Simulation summary

formula, space group, system, theory, remark, result, observed
C20H12N4S4, C2/c, at 2 GPa, rVV10, -, calculated band gap 1.1 eV, -
K2TlPO4, Imm2, +1.5% biaxial strain in the (001) plane, HSE06, -, d_max from O to its first coordination shell 1.555 Å; εzz (z normal to the (001) plane) -0.876 %, -
NiRhAl4, P3m1, -, r²SCAN, doubtful, density of states within about 0.2 eV of the Fermi energy 0.404 states/eV per atom, -
PbHgZn2Se4, P3m1, -, WC, doubtful: it includes the strain energy of another functional's geometry, heat of formation -0.4 eV/atom, -
Ni2In, Fd-3m, -, PET-OMat-S (machine-learned potential), -, bulk modulus B0 133 GPa, -
AgNbO3, R-3, -, PET-OMat-S (machine-learned potential), -, mean atomic volume 14 Å3/atom, "AgNbO3 (Pbcm): volume 12.15 Å³/atom (292 K, diffraction)"
C16H24F4CuN2, C2, -, rVV10, -, lowest zone-center optical phonon frequency (negative if imaginary) 46.46 cm-1, -
Ti4GeN2, Cmcm, -1.5% uniaxial strain along [100], PET-OMat-S (machine-learned potential), -, mean atomic volume 12 Å3/atom, -